According to DFT-r2SCAN, Al₂Cd₅Ti₂B₂ (P6̄m2) has a bulk modulus of 76 GPa. At the DFT-PBE level, cubic AlNaCs₂F₆ shows a bulk modulus of 36 GPa. According to DFT-r2SCAN, Zn₅Eu (P6/mmm) has a bulk modulus of 72 GPa. At the DFT-r2SCAN level, Cd₂SrAs₂ (P3̄m1) shows a bulk modulus of 53 GPa. At the DFT-r2SCAN level, Th2O2NH (P-4m2) shows a bulk modulus of 173 GPa. According to DFT-r2SCAN, Ru₄GdSi₄ (P4/nmm) has a bulk modulus of 196 GPa. According to DFT-r2SCAN, Zn₄RbAs₃ (R3̄m) has a bulk modulus of 48 GPa. At the DFT-r2SCAN level, Al₂NaF₇ (Cmcm) shows a bulk modulus of 94 GPa. According to DFT-r2SCAN, YPtSi (Pnma) has a bulk modulus of 140 GPa. At the r2SCAN+rVV10 level, TiNF (Pmmn) shows a bulk modulus of 84 GPa. According to DFT-r2SCAN, RhHgCs₂F₆ (Fm3̄m) has a bulk modulus of 35 GPa. According to DFT-r2SCAN, rock salt GdN has a bulk modulus of 159 GPa. At the DFT-r2SCAN level, Co₃TaB₂ (P6/mmm) shows a bulk modulus of 305 GPa. According to DFT-r2SCAN, OsCsF₆ (R3̄) has a bulk modulus of 14 GPa. According to r2SCAN+rVV10, Au₂TlKSe₄ (P4/m) has a bulk modulus of 31 GPa. According to DFT-r2SCAN, FeRe₅B₂ (Amm2) has a bulk modulus of 347 GPa. At the DFT-r2SCAN level, Cu5Al (P-62m) shows a bulk modulus of 156 GPa. According to DFT-r2SCAN, IrOs₄ (R3m) has a bulk modulus of 420 GPa. Experiment gives Ir0.2Os0.8 (alloy, P63/mmc) a bulk modulus of 420 GPa (synchrotron powder XRD in a diamond anvil cell). At the DFT-PBE level, double perovskite TaAlSr₂O₆ (Fm3̄m) shows a bulk modulus of 169 GPa. At the DFT-r2SCAN level, Ti₄C₃S (P3m1) (without spin polarization) shows a bulk modulus of 218 GPa. According to r2SCAN+rVV10, AuTlSe (Pmma) has a bulk modulus of 31 GPa. At the DFT-PBE level, ScCo₂TmO₆ (Pmn2₁) shows a bulk modulus of 208 GPa. At the DFT-r2SCAN level, RhRu₃Sr₂Si₄ (P4̄m2) shows a bulk modulus of 85 GPa. According to DFT-r2SCAN, Ga₂CuPt₅ (I4/mmm) has a bulk modulus of 227 GPa. According to DFT-r2SCAN, K2Sr2Mo3O12 (P1) (no spin) has a bulk modulus of 22 GPa. According to DFT-PBE, Cu₂B₂CS₂ (I4/m) (without spin polarization) has a bulk modulus of 62 GPa. At the DFT-PBE level, ZnIr₅Re₄ (P6̄m2) shows a bulk modulus of 318 GPa. According to r2SCAN+rVV10, BaTa2Se4 (Pmm2) has a bulk modulus of 72 GPa. At the DFT-r2SCAN level, ScF₃ (P6/mmm) shows a bulk modulus of 72 GPa. When ScF3 (Pm-3m) is measured, the bulk modulus is 60 GPa (powder, high-pressure diffraction in silicone oil). According to r2SCAN+rVV10, TlSe-type GaInTe₂ (I4/mcm) has a bulk modulus of 25 GPa. According to DFT-r2SCAN, CuOs₃TaHf₅ (P4/nmm) has a bulk modulus of 191 GPa. At the DFT-r2SCAN level, Al₃GaEu₂ (R3̄m) shows a bulk modulus of 59 GPa.